Computed values

PBEsol gives ZrSc2PbO6 (space group No. 123) (remark: without LO-TO splitting) a highest-frequency Γ mode without LO–TO splitting of 788 cm-1.
AM05 gives rock-salt tantalum carbide (space group No. 225) (remark: without LO-TO splitting) a highest-frequency Γ mode without LO–TO splitting of 566 cm-1.
PET-OMat-S (machine-learned potential) gives GeSi4C5 (space group Cm) (remark: without LO-TO splitting) a highest-frequency Γ mode without LO–TO splitting of 955 cm-1.
EAM (force field) predicts that Fe2Co3Pd3 (space group P-4m2) (remark: without LO-TO splitting) has a highest-frequency Γ mode without LO–TO splitting of 259 cm-1.
PBEsol predicts that PbZrO3 (lead zirconate) (space group No. 99) (-1% (001) biaxial strain) (remark: without LO-TO splitting) has a highest-frequency Γ mode without LO–TO splitting of 566 cm-1.
PBEsol gives CuKH3 (space group No. 140) (under uniaxial strain of +1.2% in the [110] direction) (remark: doubtful: the cells may differ in a second way, such as a distortion that only some of them made, so their differences needn't come from the stated change; without LO-TO splitting) a highest-frequency Γ mode without LO–TO splitting of 1508 cm-1.
EAM (force field) gives Al2NiTa (space group No. 119) (remark: doubtful: it relaxed to a cell whose proportions differ from the given one's by over 8%; without LO-TO splitting) a highest-frequency Γ mode without LO–TO splitting of 312 cm-1.
PBE+D3(BJ) gives Bi2Ag2SO3 (space group No. 44) (remark: without LO-TO splitting) a highest-frequency Γ mode without LO–TO splitting of 380 cm-1.
PBE predicts that ZrSnO4 (space group Cmmm) (remark: without LO-TO splitting) has a highest-frequency Γ mode without LO–TO splitting of 722 cm-1.
As measured, WSSe (Janus 2H-type monolayer, P3m1) has a highest zone-centre phonon of 423 cm⁻¹ (monolayer, 10 K, Raman). rev-vdW-DF2 predicts that 2H-WSSe (space group P63mc) (+2% biaxial strain in the (0001) plane, other dimensions held) (remark: without LO-TO splitting) has a highest-frequency Γ mode without LO–TO splitting of 400 cm-1.
revTPSS gives ordered AlP0.5Sb0.5 (space group No. 160) (+1% (0001) biaxial strain) (remark: without LO-TO splitting) a highest-frequency Γ mode without LO–TO splitting of 410 cm-1.
In the lab, Mg2Sn (Fm-3m) shows a highest zone-centre phonon of 221 cm⁻¹ (antifluorite, ceramic, 300 K, Raman spectroscopy). vdW-DF-cx predicts that antifluorite magnesium stannide (remark: without LO-TO splitting) has a highest-frequency Γ mode without LO–TO splitting of 231 cm-1.